formula & symmetry & case & functional & remark & result & expt. \\
\hline
KHI2 & I4/mcm & - & PBEsol+D3(BJ) & - & E$_{form}$ -1.09 eV atom⁻¹ & - \\
Lu$_{2}$In$_{2}$GaN$_{5}$ & R$\bar{3}$m & - & DFT-HSE06 & - & theoretical E$_{gap}$ 2.31 eV & - \\
Al4PAs3 & C2/m & - & DFT-r2SCAN & - & density of states within about 0.4 eV of the Fermi energy 0.303 states/eV per atom; ω$_{max}$(Γ) of the simulation cell 313.6 cm-1 & - \\
GaSeF & R3m & at 6 GPa & HSE12+SOC & - & theoretical E$_{gap}$ 4.04 eV & - \\
Ti$_{2}$Co$_{3}$ & I4/mmm & keeping the Fe$_{2}$Co$_{3}$ lattice & DFT-r2SCAN & - & net magnetization 0.55 μB/atom & - \\
Cs$_{2}$PuBr$_{6}$ & P$\bar{3}$m1 & - & HISS & doubtful & direction-averaged hole mass m$_{h}$ (harmonic mean) 1.773 m_0 & - \\
Ti$_{4}$AuInC$_{2}$ & P$\bar{6}$m2 & - & DFT-PBEsol & - & bulk elastic modulus 155 GPa & - \\
YRhPb & P4/nmm & - & DFT-HSE06 & - & density of states within about 0.4 eV of the Fermi energy 0.423 states/eV per atom; ω$_{max}$(Γ) of the simulation cell 174.7 cm-1 & - \\
InBP2 & R3m & - & rMS-RPBEl & doubtful: it includes the strain energy of another functional's geometry & E$_{form}$ 0.16 eV atom⁻¹ & - \\
enargite (Cu$_{3}$AsS$_{4}$) & - & ε$_{biax}$ = +0.5% in the (100) plane & DFT-PBEsol & - & cell volume per atom 17.8 Å³/atom & unstrained Cu3AsS4 (Pmn21): volume = 18.37 Å³/atom (diffraction) \\
ScZr$_{3}$N & Pm$\bar{3}$m & - & DFT-r2SCAN & - & density of states within about 0.2 eV of the Fermi energy 0.925 states/eV per atom; directionally averaged bare plasma frequency 3.392 eV; ⟨ρλ⟩ (orientational average) 13.52 10⁻¹⁶ Ω m² & - \\
Ca$_{3}$MgC$_{6}$ & Pm & - & DFT-r2SCAN & - & ε$_{∞}$ (isotropic average) 5.718; mean long-wavelength refractive index 2.391 & - \\